Calculations on CsAgO (#139) (initial structure: I$\bar{4}$m2) with GGA-PBEsol yield a volume of 26.3 Å³ per atom. In the lab, CsAgO (I4/mmm) shows a volume of 26.96 Å³/atom (diffraction).

With DFT-LDA, we obtain for Zn$_2$SeTe (#156) a volume of 24.3 Å³ per atom.

Calculations on SnPb$_2$SiO$_8$ (#35) with r2SCAN+rVV10 yield a volume of 11.7 Å³ per atom.

With GGA-PBEsol, we obtain for GeWO5 (I4mm) a volume of 16.2 Å³ per atom.

Calculations on Ag5CuSn2 (Pmm2) (+0.5% uniaxial strain along [010]) with r²SCAN yield a volume of 18.1 Å³ per atom.

Calculations on B$_2$NP (#156) with GGA-PBEsol yield a volume of 8.6 Å³ per atom.

With GGA-PBEsol, we obtain for hexagonal tungsten mononitride (#187) a volume of 10.1 Å³ per atom. When it is measured, the volume is 10.23 Å³/atom (diffraction).

With PBE+D3(BJ), we obtain for SbTaAs$_2$I$_2$ (#187) a volume of 28.1 Å³ per atom.

Calculations on SnO (Cmce) (started as Cmc21) with DFT-LDA yield a volume of 16.5 Å³ per atom. Experiment gives SnO (P4/nmm) a volume of 17.48 Å³/atom (diffraction).

Calculations on Al6P5As (C222) with GFN1-xTB (tight binding) yield a volume of 21.4 Å³ per atom.

Calculations on CdZnIn$_4$O$_8$ (#216) (external pressure of 20 GPa) with CHGNet 0.3.0 (machine-learned potential) yield a volume of 12.4 Å³ per atom.

With r²SCAN, we obtain for Nb$_2$TiVO$_8$ (#35) a volume of 11.1 Å³ per atom.